Calculated properties

At the LDA level, YCo2P2 [Fmmm] shows a volume of 13.1 Å³/atom.

At the optB86b-vdW level, Na2LiTaS4 [P-42m] shows a volume of 35.0 Å³/atom.

At the BEEF-vdW level, ordered Hg0.6Zn0.4Te [I-4m2] (-2.4% strain applied along the [001] axis) shows a volume of 34.7 Å³/atom.

According to HSE06, Ba2Bi2O2S3 [C2/m] has a volume of 25.0 Å³/atom.

According to r2SCAN, TaIrCoNi [I-4m2] has a volume of 13.3 Å³/atom.

According to r2SCAN, ordered Ba0.5Sr0.5O [P4/mmm] has a volume of 19.4 Å³/atom.

At the HSE12s level, Li2CaOTe [P4/mmm] shows a volume of 17.3 Å³/atom.

According to PBEsol, CsKNa2Te2 [P4mm] has a volume of 36.9 Å³/atom.

At the r2SCAN-L level, YCuMg5 [P4/mmm] shows a volume of 22.4 Å³/atom.

At the PBEsol level, Ba2SrGa3 [P-1] shows a volume of 35.7 Å³/atom.

According to HSE06, NbCo2Cu [Fm-3m] (-0.75% isotropic strain within the (001) plane) has a volume of 12.0 Å³/atom.

According to HISS+SOC, CdHg2Zn2Se5 [R3m] (+2.4% isotropic strain within the (0001) plane) has a volume of 26.9 Å³/atom.

At the PBEsol level, Zn2Cd2STe3 [C2] shows a volume of 28.3 Å³/atom.

According to PBEsol+D3, KRbCl2F2 [Cmcm] has a volume of 22.6 Å³/atom.

According to EAM (force field), TaPd [P4/nmm] (+0.8% strain applied along the [100] axis) has a volume of 17.2 Å³/atom.

When unstrained GaN (P63mc) is measured, the volume is 11.52 Å³/atom (diffraction). According to WC, wurtzite GaN [P63mc] (+3% isotropic strain within the (10-10) plane) has a volume of 12.0 Å³/atom.